* Al$_3$Mo$_3$NbTa$_2$Ti$_3$ (space group Cmm2): PET-OMAD-S (machine-learned potential) average volume per atom 16 Å3/atom
* TaMo5 (space group Cmmm): optPBE-vdW average volume per atom 16 Å3/atom
* NiAs-type NbS (space group P63/mmc): BLYP average volume per atom 17 Å3/atom [experiment: volume = 15.42 Å³/atom (diffraction)]
* In2Ga3P3As2 (space group R3m), +1% biaxial strain in the (11-20) plane: HSE06 average volume per atom 24 Å3/atom
* Tl4GeSb2Te (space group I-42m): optB88-vdW average volume per atom 39 Å3/atom
* AuAlTe2 (space group I-42d): vdW-DF2 average volume per atom 34 Å3/atom
* Al$_4$CuCaGe$_2$ (space group R$\bar{3}$m): r²SCAN+rVV10+SOC average volume per atom 19 Å3/atom
* InAgPdNi (space group Pmmm): r2SCAN average volume per atom 16 Å3/atom
* In2ZrF6 (space group C2/m), +2% uniaxial strain along [100]: r²SCAN+SOC average volume per atom 20 Å3/atom
* AlWMo$_2$ (space group Fm$\bar{3}$m): PET-OMAD-S (machine-learned potential) average volume per atom 15 Å3/atom
* SnCuAu (space group Imm2): r²SCAN+SOC average volume per atom 19 Å3/atom
* Pd$_5$Mg (space group Cmmm), +1.2% biaxial strain in the (001) plane: rMS-RPBEl average volume per atom 15 Å3/atom
* CaIr2C2 (space group Fddd): PBEsol average volume per atom 14 Å3/atom
* HfO$_2$ (space group P4$_2$/nmc): BEEF-vdW average volume per atom 11 Å3/atom [experiment: HfO2 (P21/c): volume = 11.53 Å³/atom (diffraction)]
* HgZn3S3Se (space group P3m1): LDA average volume per atom 21 Å3/atom
* L12 Rh$_3$Nb, -1.5% biaxial strain in the (110) plane: r²SCAN-L average volume per atom 14 Å3/atom [experiment: unstrained Rh3Nb (Pm-3m): volume = 14.43 Å³/atom (diffraction)]
* Bi$_3$Rh$_4$Zr$_4$Sb (space group P$\bar{4}$3m): LDA average volume per atom 21 Å3/atom
* Ir$_3$Cu (space group Cmmm), +1.2% uniaxial strain along [100]: HSE06 average volume per atom 14 Å3/atom
* CsSiSe$_3$ (space group P$\bar{1}$): r2SCAN average volume per atom 34 Å3/atom
* PbHgCu$_2$S$_2$Te$_2$ (space group Fmm2): LDA average volume per atom 25 Å3/atom
* Al$_3$NAs$_2$ (space group I$\bar{4}$m2), +0.75% uniaxial strain along [110]: PBEsol average volume per atom 18 Å3/atom
* chalcopyrite MgSiAs$_2$, -0.8% biaxial strain in the (100) plane: r2SCAN average volume per atom 23 Å3/atom
* Cs2Li4AsSb (space group Pmm2): r²SCAN+D4 average volume per atom 29 Å3/atom
* Zn$_5$SSe$_3$Te (space group R3m): r2SCAN average volume per atom 19 Å3/atom